We ran LDA on AgNiP in P4/nmm (keeping the MgNiP lattice) and found that its density of states within about 0.2 eV of the Fermi level is 0.689 states/eV per atom.
We ran PBEsol+D3(BJ) on Pb3GeO4 in I4mm (remark: doubtful: it includes the strain energy of another functional's geometry) and found that its formation energy is -1.12 eV per atom.
We ran r²SCAN on ordered Hf0.25Zr0.75RuSb in P-43m and found that its formation energy is -0.65 eV per atom.
We ran r2SCAN+SOC on InGa3As4 in Pmm2 (remark: doubtful: it includes the strain energy of another functional's geometry) and found that its formation energy is -0.43 eV per atom.
We ran r²SCAN on Mg2LaNbO6 in R3 and found that its hole mass (harmonic mean over directions) is 1.690 m_e.
When GeSn6C in P3m1 is calculated with BEEF-vdW, the volume is 30.5 Å³ per atom.
We ran r²SCAN on MoN in P6_3/mmc and found that its lowest optical phonon at the zone centre (negative if imaginary) is 113.7 cm⁻¹.
When In2SSe2 in Imm2 is calculated with PBEsol (remark: without LO-TO splitting), the highest zone-center phonon is 332 cm⁻¹.
We ran PBEsol on Cs2K2CdP2 in R-3m and found that its electron effective mass is 0.30 electron masses.
When V5W4 in P-3m1 is calculated with PET-MAD-S 1.6 (machine-learned potential), the bulk modulus is 198 GPa.
We ran PBEsol on ordered In0.75Al0.25Sb0.5As0.5 in C2 and found that its elastic Debye temperature is 233.0 K.
When Sr2MnSnO6 in I4/m (biaxial ε∥ = -2.4%, (001) plane) is calculated with HSE06 (remark: without LO-TO splitting), the highest zone-center phonon is 833 cm⁻¹.
When MgZn2Se3 in Cm is calculated with HSE06, the volume is 24.2 Å³ per atom.
When n = 2 Ruddlesden–Popper Sr3Ti2O7 (biaxial ε∥ = -1.6%, (001) plane) is calculated with MACE-MPA-0 (machine-learned potential), the volume is 13.0 Å³ per atom. In the lab, unstrained Sr3Ti2O7 (I4/mmm) shows a volume of 12.92 Å³/atom (diffraction).
When CaCu4As2 in R-3m (+4.5% shear deformation between [0001] and [1-100]) is calculated with HSE06, the density of states within about 0.2 eV of the Fermi level is 0.108 states/eV per atom, the energy relative to the unstrained cell is 2.158 meV/atom and the shear stress is 0.994 GPa.
When Ba2SnBiO6 in Fm-3m is calculated with vdW-DF-cx, the computed band gap is 0.00 eV.
When CsBrF6 in R-3m is calculated with PBEsol (remark: doubtful: two programs disagree under PBEsol), the lowest optical phonon at the zone centre (negative if imaginary) is 26.93 cm⁻¹.
When BaZrAsPO8 in Cm (biaxial ε∥ = -1.6%, (001) plane) is calculated with r²SCAN, the energy relative to the unstrained cell is 3.073 meV/atom and the mean in-plane stress, positive in tension is -2.000 GPa.
When KNaCa2Cl2Br4 in Amm2 is calculated with PET-OMat-S (machine-learned potential), the bulk modulus is 17 GPa.
We ran PBEsol on Ba2RuCuN in P4/mmm and found that its elastic constant C33 is 309.9 GPa, its elastic constant C44 is 15.23 GPa, its Poisson's ratio (Hill average) is 0.296, its longitudinal speed of sound in a polycrystal is 4.067 km/s, its transverse speed of sound in a polycrystal is 2.189 km/s and its elastic Debye temperature is 253.2 K.
We ran GAM on MgHg2Te3 in P3m1 and found that its shear modulus (Hill average) is 11.79 GPa, its Young's modulus (Hill average) is 30.95 GPa, its elastic constant C11 is 46.89 GPa, its elastic constant C12 is 20.05 GPa, its elastic constant C13 is 16.15 GPa and its elastic constant C33 is 48.85 GPa.
When CaCu2SiAs in I4mm is calculated with LDA, the formation energy is -0.54 eV per atom.
When Cs2CdGeCl6 in Fm-3m is calculated with HSE06, the lowest optical phonon at the zone centre (negative if imaginary) is 38.53 cm⁻¹.
When MgAs2O6 in P-31m (uniaxial strain ∥ [11-20]: -2.4%) is calculated with PBEsol, the energy relative to the unstrained cell is 5.434 meV/atom and the uniaxial stress, positive in tension is -7.190 GPa.